DFT results

According to PBEsol+D3(BJ), the (0001) surface of α-quartz SiO2 [P3221] (7.3 Å film) (remark: doubtful: it includes the strain energy of another functional's geometry) has an E_surf of 2.4 J/m^2. Experimentally, SiO2 (quartz, P3121) has a mean surface energy of 0.78 J/m² (powder). At the LDA level, MgPbTi2O6 [I4mm] shows a V/N of 12 Å³ per atom. According to r2SCAN, a two-dimensional (2D) nanosheet of orthorhombic SnSe [Pnma] (2L) has an EA of 3.4 eV. Experiment gives SnSe (orthorhombic (GeS-type, Pnma)) an electron affinity of 4.03 eV ((100) face, photoemission plus optical absorption). According to PBEsol, the (10-11) surface of Fe2Ni3 [R-3m] (6.4 Å slab) has a DOS near EF (about ±0.2 eV) of 1.228 states/eV per atom, a near-EF spin polarization of -71.59 % and a largest local spin magnetic moment μ_spin of 2.793 Bohr magnetons. At the PET-MAD-S 1.6 (machine-learned potential) level, neutral V_W in WP [I41md] (36-atom host supercell, W-rich regime) shows a defect formation enthalpy ΔHf of 0.2 eV. According to LDA, the (11-20) surface of ZrSiC2 [R3m] (9.9 Å film) (remark: doubtful: it includes the strain energy of another functional's geometry) has an E_surf of 1.5 J/m^2. At the LDA level, the (1 1 0) surface of MoN [I4/mmm] (8.0 Å slab) shows a DOS near EF (about ±0.2 eV) of 0.490 states/eV per atom. At the PBE+D3(BJ) level, SnGeS3Se [P3m1] shows a lattice constant a of 3.581 Å and a lattice parameter c of 11.70 Å. At the optB88-vdW level, the (0 0 1) surface of HfNbN2 [Pmmn] (10.5 Å slab) shows a DOS near EF (about ±0.2 eV) of 0.384 states/eV per atom. According to optB88-vdW, the (11-20) surface of AgIn [P3m1] (9.8 Å slab) has a DOS near EF (about ±0.2 eV) of 0.323 states/eV per atom. At the MACE-MPA-0 (machine-learned potential) level, Ge3SSeTe [P3m1] (remark: without LO-TO splitting) shows a highest Γ-point phonon frequency of 228 cm-1. At the PBEsol level, a (001) film of Cu (about 14 Å thick, with Ru for the outermost Cu) shows a theoretical band gap Eg of 0.0 eV. According to LDA, Al_In (site 1 of 4) in In4TeSe2S [P3m1] (on 1 of 16 sublattice sites) (remark: doubtful: it includes the strain energy of another functional's geometry) has a substitution energy E_sub of -0.4 eV. At the PBEsol level, the (1 1 1) surface of antifluorite Li2S [Fm-3m] (16.4 Å slab) shows an avg. NN distance rNN of 2.449 Å. According to r2SCAN, the (10-10) surface of Mg2SnZn3S3Se3 [P31m] (18.1 Å slab) has an ionisation energy of 5.0 eV. According to GFN1-xTB (tight binding), GeSi3C3Sn [Pmm2] has a DOS near EF (about ±0.4 eV) of 0.170 states/eV per atom. According to LDA, the (1 1 0) surface of chalcopyrite ZnGeP2 [I-42d] (3.9 Å slab) has a theoretical minimum vertical band gap of 1.292 eV. Experiment gives bulk ZnGeP2 (chalcopyrite, I-42d) a smallest direct gap of 2.34 eV (298 K, at Gamma). According to PBEsol, the (10-11) surface of PtTe [R-3m] (10.1 Å film) has an E_surf of 0.9 J/m^2. According to LAK, YGaSc3InN6 [Cm] (remark: doubtful: it includes the strain energy of another functional's geometry) has an excess enthalpy over a mechanical mixture of Cm Y2Sc3InN6 and Cm Ga2Sc3InN6 of 9.032 meV atom⁻¹. At the PBE level, Y2CdZrO6 [P21/c] shows an electron band mass of 0.51 m_e. According to PBE+D3(BJ), Sb_Sn in 2H-SnS2 (on 1 of 9 sublattice sites) (remark: doubtful) has a total spin moment ms of the cell of 0.479 Bohr magnetons and a largest local spin magnetic moment μ_spin of 0.072 Bohr magnetons. At the PBE level, SnGeO4 [P2] shows a V/N of 16 Å³ per atom. At the HSE06@PBE level, Zn3SSe2 [Cmc21] shows a theoretical band gap Eg of 2.7 eV. According to PBE+D3, BiSbS2I2 [Pmn21] has an electron band mass of 0.33 m_e. At the r2SCAN level, ε-FeSi [P213] shows a theoretical maximum gap around the Fermi energy of 0.328 eV and a theoretical E_gap (HOMO-LUMO) of 0.328 eV. In experiments on FeSi (P213), the band gap is 0.06 eV (electrical transport). According to LDA, MgSc3In3HfO12 [C2] (remark: doubtful: it includes the strain energy of another functional's geometry) has an excess enthalpy over a mechanical mixture of C2 MgSc6HfO12 and C2 MgIn6HfO12 of 5.315 meV atom⁻¹. According to PBEsol, In_Sn (site 1 of 2) in CdZnSn2O6 [R3] (on 1 of 8 sublattice sites) has a lattice constant a of 5.427 Å, a lattice parameter c of 14.38 Å, a mean dopant-site bond length (CN = 6) of 2.182 Å and a ΔV/V (per-atom volumes) of 0.211 %. At the MACE-MPA-0 (machine-learned potential) level, a neutral C interstitial in Hf2InC MAX phase [P63/mmc] (32-atom cell, from the pure elements) shows a defect formation enthalpy ΔHf of 1.8 eV. According to PBE, the (001) surface of CoNiSi2 [P21] (8.9 Å film) has a theoretical band gap Eg of 0.0 eV. According to PBEsol, Ti3NbCN3 [Cm] has a V/N of 10 Å³ per atom. According to PBEsol, the (0 1 0) surface of IrAl3 [C2/m] (4.4 Å slab) has a DOS near EF (about ±0.2 eV) of 0.726 states/eV per atom. According to PET-OMat-S (machine-learned potential), Cr substituting for Fe in Fe2Ni [I4/mmm] (under -2% of biaxial strain in the (001) plane, 1 in 18) has a substitution energy E_sub of 0.2 eV.